Computed values

hybrid DFT (HSE06) gives Ba$_{3}$O$_{4}$Sr (Cmmm, orthorhombic) a computed E$_{g}$ (direct) of 3.39 eV and a computed E$_{g}$^SOC of 3.30 eV. r2SCAN+rVV10 gives BaHgSiS4 (Ama2) a computed E$_{g}$ (direct) of 2.60 eV and a computed E$_{g}$^SOC of 2.51 eV. hybrid DFT (HSE06) predicts that Cs2CdFe3F12 (C2/m) has a computed E$_{g}$ (direct) of 1.28 eV. hybrid DFT (HSE06) predicts that C$_{13}$H$_{12}$Cl$_{2}$O$_{6}$Zn (P$\bar{1}$, triclinic) has a computed E$_{g}$ (direct) of 3.43 eV and a computed E$_{g}$^SOC of 3.38 eV. hybrid DFT (HSE06) predicts that BaNaPS$_{4}$ (P2$_{1}$/m, monoclinic) has a computed E$_{g}$ (direct) of 3.44 eV and a computed E$_{g}$^SOC of 3.39 eV. hybrid DFT (HSE06) gives InIrO$_{6}$Sc (P$\bar{3}$1c, trigonal) a computed E$_{g}$ (direct) of 1.77 eV. hybrid DFT (HSE06) predicts that BiS$_{2}$Sc (P1, triclinic) has a computed E$_{g}$ (direct) of 1.18 eV, a computed E$_{g}$^SOC of 0.09 eV and a computed E$_{g}$^dir (with SOC) of 0.11 eV. hybrid DFT (HSE06) predicts that Ba$_{2}$LaNbO$_{6}$ (C2/m, monoclinic) has a computed E$_{g}$ (direct) of 4.67 eV and a computed E$_{g}$^SOC of 4.57 eV. hybrid DFT (HSE06) gives TlErF4 (No. 63) (remark: 4f levels left out) a computed E$_{g}$ (direct) of 5.72 eV, a computed E$_{g}$^SOC of 5.29 eV and a computed E$_{g}$^dir (with SOC) of 5.60 eV. GW (G₀W₀@r2SCAN) predicts that O$_{6}$Sc$_{3}$Y (P2$_{1}$/m, monoclinic) has a computed E$_{g}$ (direct) of 4.91 eV, a quasiparticle weight at the valence band maximum of 0.77, a QP weight at the CBM of 0.81, a computed E$_{g}$^SOC of 4.91 eV and a computed E$_{g}$^dir (with SOC) of 4.91 eV. hybrid DFT (HSE06) predicts that La$_{2}$STe$_{2}$ (Cmc2$_{1}$, orthorhombic) has a computed E$_{g}$ (direct) of 1.85 eV, a computed E$_{g}$^SOC of 1.65 eV and a computed E$_{g}$^dir (with SOC) of 1.75 eV. hybrid DFT (HSE06) gives GdO$_{4}$Sr$_{2}$ (Pbam, orthorhombic) a computed E$_{g}$ (direct) of 0.71 eV. hybrid DFT (HSE06) gives NaYb(BH4)4 (C2/c) a computed E$_{g}$ (direct) of 4.30 eV. hybrid DFT (HSE06) gives CaGeO$_{6}$Pt (P$\bar{3}$1c, trigonal) a computed E$_{g}$ (direct) of 0.77 eV. hybrid DFT (HSE06) predicts that francium peroxide (Fr$_{2}$O$_{2}$) (Immm, orthorhombic) has a computed E$_{g}$ (direct) of 2.54 eV, a computed E$_{g}$^SOC of 2.54 eV and a computed E$_{g}$^dir (with SOC) of 2.54 eV. hybrid DFT (HSE06) predicts that FHKO$_{3}$P (P2$_{1}$, monoclinic) has a computed E$_{g}$ (direct) of 7.18 eV and a computed E$_{g}$^SOC of 7.18 eV. hybrid DFT (HSE06) gives K$_{3}$O$_{8}$RbRu$_{2}$ (P$\bar{3}$m1, trigonal) a computed E$_{g}$ (direct) of 2.63 eV. r2SCAN+rVV10 predicts that AgHgI$_{3}$ (C2/m, monoclinic) has a computed E$_{g}$ (direct) of 1.47 eV and a computed E$_{g}$^SOC of 1.26 eV. When YOF (R-3m) is measured, the band gap is 7.2 eV (powder). hybrid DFT (HSE06) gives yttrium oxyfluoride (YOF) (Pnma, orthorhombic) a computed E$_{g}$ (direct) of 6.66 eV and a computed E$_{g}$^SOC of 6.66 eV. r2SCAN+U+rVV10 predicts that Br$_{6}$Cs$_{2}$GaTi (Immm, orthorhombic) has a computed E$_{g}$ (direct) of 1.71 eV. hybrid DFT (HSE06) predicts that NiSbSm (F$\bar{4}$3m, cubic) (remark: 4f levels left out) has a computed E$_{g}$ (direct) of 1.53 eV, a computed E$_{g}$^SOC of 0.49 eV and a computed E$_{g}$^dir (with SOC) of 1.43 eV. hybrid DFT (HSE06) gives F$_{5}$NaPa (C2/c, monoclinic) a computed E$_{g}$ (direct) of 3.51 eV. hybrid DFT (HSE06) gives Ca2AgAtO6 (R3) a computed E$_{g}$ (direct) of 0.56 eV, a computed E$_{g}$^SOC of 0.53 eV and a computed E$_{g}$^dir (with SOC) of 0.55 eV. hybrid DFT (HSE06) gives Al$_{2}$EuO$_{8}$Si$_{2}$ (P$\bar{3}$c1, trigonal) a computed E$_{g}$ (direct) of 2.99 eV. GW (G₀W₀@r2SCAN) gives Ca2BiO2(AsO4) (Cmc21) a computed E$_{g}$ (direct) of 5.44 eV, a quasiparticle weight at the valence band maximum of 0.79, a QP weight at the CBM of 0.84, a computed E$_{g}$^SOC of 5.04 eV and a computed E$_{g}$^dir (with SOC) of 5.05 eV. r2SCAN+U gives Al$_{2}$NaO$_{6}$W (C2/c, monoclinic) a computed E$_{g}$ (direct) of 2.56 eV and a computed E$_{g}$^SOC of 2.49 eV. hybrid DFT (HSE06) predicts that KN5 (Pnma) has a computed E$_{g}$ (direct) of 7.53 eV and a computed E$_{g}$^SOC of 7.50 eV. hybrid DFT (HSE06) gives Cl$_{6}$GeK$_{2}$Pb (R3, rhombohedral) a computed E$_{g}$ (direct) of 3.71 eV, a computed E$_{g}$^SOC of 3.02 eV and a computed E$_{g}$^dir (with SOC) of 3.03 eV. hybrid DFT (HSE06) gives K$_{2}$O$_{15}$Si$_{6}$Sn (P$\bar{1}$, triclinic) a computed E$_{g}$ (direct) of 6.62 eV, a computed E$_{g}$^SOC of 6.31 eV and a computed E$_{g}$^dir (with SOC) of 6.62 eV. r2SCAN+rVV10 predicts that Br$_{8}$Ga$_{2}$Hg (C2/c, monoclinic) has a computed E$_{g}$ (direct) of 2.39 eV and a computed E$_{g}$^SOC of 2.33 eV. hybrid DFT (HSE06) predicts that F$_{6}$MoNa$_{2}$Rb (Pnnm, orthorhombic) has a computed E$_{g}$ (direct) of 3.94 eV. hybrid DFT (HSE06) predicts that perovskite O$_{3}$RhSc has a computed E$_{g}$ (direct) of 2.88 eV and a computed E$_{g}$^SOC of 2.87 eV.